Simulation summary

* Li3TaO4 (lithium orthotantalate) (space group C2/m, no. 12): GGA-PBEsol lattice constant a 9.800 Å, lattice constant b 3.034 Å, lattice constant c 5.112 Å, density 5.944 g/cm³, mean distance to the nearest neighbour 1.989 Å, β of the conventional cell 102.3 °
* Al6CuGe2 (space group P-62m, no. 189): GGA-PBEsol lowest optical phonon at the zone centre (negative if imaginary) 57.35 cm⁻¹
* Eu4SSe2Te (space group Cmmm, no. 65): HISS (remark: doubtful) calculated band gap 1.38 eV
* BaMg2P2 (space group P-3m1): TPSS calculated smallest direct gap 1.812 eV
* AgAlCuIn3 (space group I2_12_12_1, no. 24): PET-OMat-S (machine-learned potential) energy of formation 0.00 eV per atom
* BrI2 (space group C2, no. 5): HSE06+D3(BJ) volume 38.2 Å³ per atom
* HfO4Zn2 (space group C2/m, no. 12), ε_biax = -0.5% in the (010) plane: HSE longest distance from Zn to its first shell of neighbours 2.044 Å, strain normal to the (010) plane 0.327 %
* Ge3Mg2O8 (space group C2/m, no. 12): OFR2 energy of formation -2.07 eV per atom
* C2PSbY4 (space group P-6m2, no. 187): HSE calculated band gap 0.00 eV
* Pt2Se3Te3Zr (space group P3m1, no. 156): r2SCAN+D3(BJ) (remark: without LO-TO splitting) top optical phonon 239 cm⁻¹
* GaRh7 (space group Fm-3m, no. 225), uniaxial ε_[001] = +2.4%, ε⊥ = 0: r²SCAN lowest optical phonon at the zone centre (negative if imaginary) 103.4 cm⁻¹
* MnRh2Al (space group Fm-3m): vdW-DF2 lowest optical phonon at the zone centre (negative if imaginary) 172.4 cm⁻¹
* InSb-IV (space group Cmcm), +1.2% uniaxial strain along [001]: r2SCAN-L volume 29.2 Å³ per atom [experiment: unstrained InSb (F-43m): volume = 33.98 Å³/atom (diffraction)]
* NiAs-type IrSn, external pressure of 6 GPa: r²SCAN volume 18.8 Å³ per atom [experiment: IrSn (P63/mmc) at ambient pressure: volume = 19.05 Å³/atom (diffraction)]
* InLi5O4 (space group C2/m, no. 12): v2-sregTM mean electron mass 0.52 electron masses
* AlCu2GaZr2 (space group P-6m2, no. 187), same cell size and shape as Zr2Pt2GaAl: r²SCAN resistivity times mean free path, ρλ (along c) 4.598 10⁻¹⁶ Ω m²
* SiSn (space group P-6m2, no. 187), ε_biax = -1% in the (0001) plane: HSE calculated smallest direct gap 0.862 eV
* Mg3O2Se (space group Immm, no. 71): HSE calculated band gap 1.97 eV
* Cd4MgS5 (space group R3m, no. 160): GGA-PBEsol energy of formation -0.80 eV per atom
* MgOY3 (space group Pm-3m, no. 221): DFT-LDA lowest optical phonon at the zone centre (negative if imaginary) 129.9 cm⁻¹
* B4AsP3 (space group Cm): GGA-PBEsol static permittivity 9.5
* Y2Zn (space group P4/mmm, no. 123): GGA-PBEsol density of states within about 0.2 eV of the Fermi level 1.184 states/eV per atom, shear modulus (Hill average) 29.48 GPa, Young's modulus (Hill average) 74.69 GPa, elastic constant C11 87.68 GPa, elastic constant C12 35.81 GPa, elastic constant C13 40.67 GPa
* LaLuS2 (space group R-3m): GGA-PBEsol resistivity at 300 K 14.6 μΩ cm
* Au2CdZn (space group P4/mmm, no. 123): DFT-LDA (remark: without LO-TO splitting) top optical phonon 173 cm⁻¹
* HfRu2Ti (space group P4/mmm, no. 123): HSE density of states within about 0.2 eV of the Fermi level 0.155 states/eV per atom
* SrSc2O4 (strontium scandate) (space group Ama2, no. 40), ε_biax = +0.5% in the (010) plane: HISS calculated band gap 5.73 eV
* AuNi (space group P4/nmm, no. 129): WC net moment 0.26 μB per atom
* BiMoN3 (space group Cmcm): mBEEF (remark: doubtful: it includes the strain energy of another functional's geometry) energy of formation 0.21 eV per atom
* Bi2MgTe4 (space group R-3m, no. 166): r2SCAN+D3(BJ) volume 32.4 Å³ per atom
* AsCoO4 (space group C2/m, no. 12): HSE06+D3(BJ) mean electron mass 1.11 electron masses
* CuMgPd2 (space group P4/mmm, no. 123): MS1 (remark: doubtful) density of states within about 0.2 eV of the Fermi level 0.286 states/eV per atom
* quaternary Heusler CoMnNiSn, ε_biax = +0.5% in the (001) plane: HISS calculated band gap 0.00 eV